First-principles data

optB86b-vdW predicts that beta-manganese(IV) oxide (remark: not the ground state) has a magnetization M of 1.00 μ_B/atom.
DFT-PBEsol predicts that HfTiSi2O8 (Pmmm) (ε_biax = -4.5% in the (010) plane) has a calculated band gap E_g of 1.32 eV.
MACE-MPA-0 (machine-learned potential) predicts that CoZnTe2 (R-3m) has a lowest optical-branch frequency at the BZ center (negative for an imaginary mode) of 59.27 cm^-1.
DFT (r2SCAN) predicts that MgCu2CrF7 (Imma) has a largest atomic spin magnetic moment of 2.920 μB.
PET-OMAD-S (machine-learned potential) gives Sc2AlN3 (C2/m) (remark: without LO-TO splitting) a highest phonon wavenumber at q = 0 (without LO–TO splitting) of 744 cm^-1.
PET-OMAD-S (machine-learned potential) predicts that NaLiSbNbS6 (R3) (+1.5% uniaxial strain along [0001]) has an energy relative to the unstrained structure of 0.459 meV atom⁻¹ and a uniaxial tensile stress (negative in compression) of 0.377 GPa.
WC predicts that RbGaCuAs2 (P-4m2) (at 4 GPa) (remark: doubtful) has a DOS within ~0.2 eV of E_F of 0.196 states/eV per atom.
PBE+D4 gives trigonal tellurium (ε_biax = +2% in the (0001) plane) a cell volume per atom of 32.8 Å3/atom. Measurements on unstrained Te (P3121) find a volume of 33.94 Å³/atom (diffraction).
PET-MAD-S 1.6 (machine-learned potential) predicts that Rb2LiBiCl6 (P4/mmm) has an E_f of -1.76 eV/atom.
PET-OMat-S (machine-learned potential) predicts that ordered MnS0.5Te0.5 (R-3m) (remark: not the ground state) has a C44 of 38.92 GPa, an isotropic Poisson ratio (VRH) of 0.228, a longitudinal wave speed c_L in a polycrystal of 4.041 km s⁻¹, a polycrystalline transverse sound velocity of 2.399 km s⁻¹ and a Debye temperature from elastic constants of 296.0 K.
DFT-PBE gives a two-dimensional crystal of W3Se5S (+1% in-plane biaxial strain) an energy relative to the unstrained structure of 2.904 meV atom⁻¹ and a mean in-plane 2D stress (positive = tensile) of 1.441 N/m.
GFN1-xTB (tight binding) gives ordered WS1.75Se0.25 (P3m1) (-3% strain along the [11-20] axis, no transverse cell relaxation) (remark: doubtful: it relaxed to a cell whose proportions differ from the given one's by over 8%) an average electron effective mass of 0.98 m₀.
LAK predicts that ScGa2AlO6 (Cm) (ε_biax = +0.75% in the (100) plane) (remark: doubtful) has a reciprocal of the direction-averaged inverse hole effective mass of 2.487 m₀.
DFT-PBEsol predicts that SrMg (Pm-3m) (remark: without LO-TO splitting) has a highest phonon wavenumber at q = 0 (without LO–TO splitting) of 171 cm^-1.
DFT (r2SCAN) predicts that Si6GeC5 (P31m) (+3% uniaxial strain along [11-20], other dimensions held) has a reciprocal of the direction-averaged inverse hole effective mass of 0.510 m₀ and a uniaxial tensile stress (negative in compression) of 11.85 GPa.
DFT-PBEsol gives SnGe4Pb (P3m1) a DOS within ~0.2 eV of E_F of 0.128 states/eV per atom.
DFT-PBEsol predicts that MoCoSi4 (R-3m) has a DOS within ~0.2 eV of E_F of 0.418 states/eV per atom.
PET-OMat-S (machine-learned potential) gives MgHg3Zn2Te6 (P3m1) a Voigt–Reuss–Hill shear modulus of 14.75 GPa, a Young's modulus (Voigt–Reuss–Hill average) of 38.86 GPa, a C11 of 55.95 GPa, a C12 of 28.92 GPa, a C13 of 20.21 GPa and a C33 of 69.11 GPa.
r2SCAN+rVV10 gives ScPb2SbO6 (P4/mmm) a cell volume per atom of 13.3 Å3/atom.
GFN1-xTB (tight binding) predicts that SnGeSi4N8 (Pm) has a lowest optical-branch frequency at the BZ center (negative for an imaginary mode) of 90.63 cm^-1.
rVV10 predicts that B11 TiAg (P4/nmm) has a cell volume per atom of 17.6 Å3/atom. In the lab, TiAg (P4/mmm) shows a volume of 17.17 Å³/atom (diffraction).
DFT-PBEsol gives B20 CoSi (P213) a cell parameter a of 4.386 Å, a density ρ of 6.849 g/cm^3, a mean nearest-neighbour (NN) spacing of 2.298 Å, a shortest bond length from Si to its first coordination sphere of 2.298 Å and a maximum first-shell Si–neighbour separation r_max of 2.715 Å. When CoSi (P213) is measured, a = 4.447 Å (FeSi type (B20), X-ray diffraction) and the density is 6.5 g/cm³ (B20).
DFT-PBE gives Ge7Si3 (R3m) (+1.5% uniaxial strain along [0001]) (remark: doubtful: the gap is so narrow that the bands may be inverted) a reciprocal of the direction-averaged inverse hole effective mass of 0.054 m₀.
PET-OMat-S (machine-learned potential) predicts that Na2BiSbO6 (R3) (-0.5% biaxial strain in the (0001) plane) has a cell volume per atom of 14.3 Å3/atom.
DFT-PBEsol predicts that FeAsS (P21/c) (-2% biaxial strain in the (100) plane) (remark: doubtful: the k-points may have missed a band edge, or a crossing of bands) has a reciprocal of the direction-averaged inverse hole effective mass of 0.909 m₀.
optB88-vdW gives Ru2CoSn (Pm-3m) (remark: doubtful: it includes the strain energy of another functional's geometry) a ΔE relative to the Fm-3m configuration of 50.91 meV atom⁻¹.
hybrid DFT (HSE06) gives cobalt triantimonide (Im-3) a calculated minimum direct band gap of 0.650 eV. In experiments on it, the band gap is 0.04 eV (skutterudite, p-type, low-temperature quantum oscillations, Shubnikov-de Haas).
DFT (LDA) predicts that α-GeTe (R3m) (remark: without LO-TO splitting) has a highest phonon wavenumber at q = 0 (without LO–TO splitting) of 119 cm^-1. As measured, it has a highest zone-centre phonon of 122 cm⁻¹ (rhombohedral, A1 mode, Raman).
r2SCAN+rVV10 predicts that B2 CoFe (Pm-3m) has a Debye temperature from elastic constants of 550.9 K.
DFT-PBEsol gives Pb2CdSn3Te6 (P4/mmm) (-1% uniaxial deformation along [110]) an energy relative to the unstrained structure of 1.448 meV atom⁻¹ and a uniaxial tensile stress (negative in compression) of -1.316 GPa.
WC predicts that PtFe (R-3m) (remark: not the ground state) has a magnetization M of 0.00 μ_B/atom. In the lab, PtFe (L1_0, P4/mmm) shows a saturation moment per atom of 1.7 μB (approximate value, magnetometry).
HSE06@PBE predicts that NaLi2F3 (I4/mmm) has a calculated minimum direct band gap of 9.491 eV.